DFT results

compound  space group  system  method  remark  result  experiment
ScHfRuCo  F-43m  -  AM05  -  volume 15.6 Å³ per atom  -
ordered Cd0.6Hg0.4Se  #119  ε_[100] = +2%, uniaxial  PBEsol  without LO-TO splitting  top optical phonon 184 cm⁻¹  -
HfTe  #109  +6.75% [110]/[001] shear strain  LDA+SOC  -  calculated band gap 0.00 eV  -
AsIn3N2  #156  -  HSE06  without LO-TO splitting  top optical phonon 552 cm⁻¹  -
Hf3Se6Te2Zr  #10  -  rVV10  -  energy of formation -1.15 eV per atom  -
Ba2Ca2GeS8Si  #6  -  r²SCAN  without LO-TO splitting  top optical phonon 553 cm⁻¹  -
AsClSe  #156  -  rVV10  -  elastic constant C13 17.34 GPa; elastic constant C33 39.64 GPa; elastic constant C44 13.62 GPa; Poisson's ratio (Hill average) 0.264  -
K2SrZn2S4  C2/m  -  LDA  doubtful: it includes the strain energy of another functional's geometry  energy of formation -1.32 eV per atom  -
CaGe  #63  -  PET-OMAD-S (machine-learned potential)  -  shear modulus (Hill average) 34.94 GPa; Young's modulus (Hill average) 84.18 GPa; Poisson's ratio (Hill average) 0.205; longitudinal speed of sound in a polycrystal 4.911 km/s; transverse speed of sound in a polycrystal 2.993 km/s; elastic Debye temperature 341.2 K  -
AlMo2Ti3  #123  -  HSE06  -  energy of formation -0.23 eV per atom  -
Rb3Li2I5  Immm  -  r²SCAN  -  hole mass (harmonic mean over directions) 0.972 m_e  -
MgHgSe2  P-4m2  +3.6% biaxial strain in the (001) plane  r²SCAN  -  volume 28.2 Å³ per atom  -
lithium metatantalate (LiTaO3)  #2  -  r²SCAN  -  volume 12.3 Å³ per atom  LiTaO3 (R3c): volume 10.56 Å³/atom (diffraction)
Li2SnO3  Cmmm  +1.2% uniaxial strain along [100]  DSH  -  calculated smallest direct gap 5.979 eV  -
In2AlP2As  P3m1  -0.5% biaxial strain in the (0001) plane  r²SCAN  -  calculated band gap 1.49 eV  -
ordered AlAs0.75Sb0.25  #25  under 4.5 GPa  PET-OMAD-S+D3(BJ) (machine-learned potential)  -  volume 22.3 Å³ per atom  -
Ca4Cd4SiGe3  I4mm  -  r2SCAN+SOC  doubtful  density of states within about 0.4 eV of the Fermi level 0.178 states/eV per atom  -
TlInSeBr6  I-4  -  GW (G0W0 from HSE06)  -  calculated smallest direct gap 3.325 eV  -
Cd4MgSe3Te2  #1  -  PBEsol  -  calculated smallest direct gap 0.828 eV  -
HfPd3Zn2  #123  -  MACE-MPA-0 (machine-learned potential)  -  shear modulus (Hill average) 36.07 GPa; Young's modulus (Hill average) 99.47 GPa; elastic constant C11 151.7 GPa; elastic constant C12 135.2 GPa; elastic constant C13 111.5 GPa; elastic constant C33 220.2 GPa  -
CMoNNb  #160  under 10 GPa  r²SCAN  -  lowest optical phonon at the zone centre (negative if imaginary) 173.1 cm⁻¹  -
HfN2Ta2Zr  #74  -  optB86b-vdW  -  density of states within about 0.4 eV of the Fermi level 0.453 states/eV per atom  -
GaMg2Si  #38  ε_[100] = -0.75%, uniaxial  TM  -  density of states within about 0.2 eV of the Fermi level 0.217 states/eV per atom; mean Fermi velocity 8.366 10⁵ m/s; energy relative to the unstrained cell 0.417 meV/atom; uniaxial stress, positive in tension -0.934 GPa  -
Hg2Pb2Se3Te  #156  -  HSE06  -  mean electron mass 0.17 electron masses  -